Compound & Space group & Method & V/N [Å^3/atom] & experimental value \\
\hline
CoF$_2$ & P$\bar{3}$m1 & r2SCAN+rVV10 & 11.3 & CoF2 (P42/mnm): volume 11.68 Å³/atom (diffraction) \\